Calculated properties

* Mg4IrNiIn2 in P-6m2, in the Mg4IrPtIn2 lattice: DFT-HSE06 density of states within about 0.2 eV of the Fermi energy 0.461 states/eV per atom, shear modulus (VRH average) 26.48 GPa, polycrystalline Young's modulus (Hill) 70.68 GPa, single-crystal elastic constant C11 125.3 GPa, single-crystal elastic constant C12 79.37 GPa, single-crystal elastic constant C13 33.33 GPa
* NaMoIn2F6 in Fm-3m: MS1 (remark: doubtful) directional harmonic mean hole mass ⟨1/m_h*⟩⁻¹ 8.207 m_0
* chalcopyrite MgSiP2 in I-42d, +0.5% uniaxial strain along [100]: DFT-PBEsol volume 20.7 Å³/atom [lab value: unstrained MgSiP2 (I-42d): volume 20.65 Å³/atom (diffraction)]
* HfSnS2Se2 in Cm: optB88-vdW bulk elastic modulus 31 GPa
* ordered Zr0.25Ti0.75Se3 in Cm, uniaxial strain ε = -0.5% along [100]: HSE06+D3 calculated bandgap energy 0.78 eV
* rammelsbergite (NiAs2) in Pnnm, +0.75% biaxial strain in the (001) plane: DFT-PBEsol density of states within about 0.2 eV of the Fermi energy 0.411 states/eV per atom, strain energy E_s 0.942 meV atom⁻¹, mean biaxial stress (tension positive) 1.341 GPa
* Ir4CuAl3 in Pmmm: SG4 density of states within about 0.2 eV of the Fermi energy 0.383 states/eV per atom
* URhGa in P-62m: DFT-PBEsol net magnetic moment μ 0.58 μB/atom [lab value: saturation moment per atom 0.39 μB (1.8 K, spontaneous magnetisation along c)]
* Mg5NbO6 in C2/m: DFT-r2SCAN (remark: doubtful: a missing or small moment may come from starting with too little spin, or none) volumetric mass density 4.412 g/cm³, average nearest-neighbour interatomic distance 2.071 Å, lattice parameter a 5.248 Å, b-axis length 9.066 Å, unit-cell edge length c 5.222 Å, β (conventional cell) 109.9 degrees
* MgSc2SiO6 in R-3: TASK calculated bandgap energy 5.78 eV
* C2H4Sb4 in P21/c: r2SCAN+D3(BJ) density of states within about 0.4 eV of the Fermi energy 0.138 states/eV per atom
* Mn2Co3Zn in P-3m1: DFT-r2SCAN (remark: doubtful: it includes the strain energy of another functional's geometry) ΔH_f -0.01 eV/atom